Computed values

- Mo12Ge12Si12H (space group Pm), no spin: DFT-r2SCAN heat of formation -0.3 eV atom⁻¹
- triclinic Ag2VO2(AsO4) (space group P-1, #2): DFT-r2SCAN heat of formation -1.4 eV atom⁻¹
- (13-1)-oriented monoclinic Pr3RhTe4 surface (space group Cc, #9): r2SCAN+rVV10 surface energy 0.8 J m-2
- tetragonal VSb2 (space group I4/mcm, #140): DFT-PBEsol incompressibility 115 GPa
- (110)-oriented tetragonal CsLi4BaSrLaAl12N16 surface (space group I-4, #82): DFT-r2SCAN (remark: may be polar) surface energy 1.6 J m-2
- Hg3As4O12I2 (space group P-1): r2SCAN+rVV10 average volume per atom 16 Å³ per atom
- tetragonal OsRh15As8 (space group P-42m, #111): DFT-r2SCAN heat of formation -0.4 eV atom⁻¹
- hexagonal Pb3Zr6N4 (space group P-6m2, #187), nonmagnetic calculation: DFT-r2SCAN mass density 9.01 g cm⁻³, cohesive energy per atom 5.98 eV atom⁻¹, D(EF) 0.562 per eV per atom
- (10-10)-oriented rhombohedral BeAl2O4 surface (space group R-3, #148): DFT-r2SCAN surface energy 1.5 J m-2
- trigonal Mg3Si2Te6 (space group P-31c, #163): r2SCAN+rVV10 mass density 4.70 g cm⁻³, energy above the lowest-energy combination of other phases -9 meV atom⁻¹, cohesive energy per atom 3.34 eV atom⁻¹
- orthorhombic Ra2Ga2Se5 (space group Pbca, #61): r2SCAN+rVV10 heat of formation -1.5 eV atom⁻¹
- Hf4Pb2C3 (space group P-3m1): DFT-r2SCAN mass density 12.14 g cm⁻³, energy above the lowest-energy combination of other phases 53 meV atom⁻¹, cohesive energy per atom 6.76 eV atom⁻¹, D(EF) 0.49 per eV per atom
- tetragonal Hf4AgHg (space group P4/mmm, #123), neutral Ag vacancy: r2SCAN+rVV10 vacancy-induced Δμ_tot 0.00 μ_B
- rhombohedral Cu2Te3I2 (space group R-3m, #166): r2SCAN+rVV10 shear modulus G 12 GPa, elastic modulus 31 GPa
- orthorhombic SnS (space group Ama2, #40): DFT-HSE06 calculated minimum direct energy gap 1.35 eV, bandgap calculated with spin–orbit coupling (SOC) 0.68 eV [experiment: SnS (Pnma): band gap 1.01 eV (powder, diffuse reflectance spectroscopy); SnS (alpha-SnS, orthorhombic Pnma): smallest direct gap 1.3 eV (single crystal, 300 K, spectroscopic ellipsometry)]
- trigonal Ca2Hf2Al6C7 (space group P-3m1, #164): DFT-r2SCAN net spin moment 0.0 μ_B/atom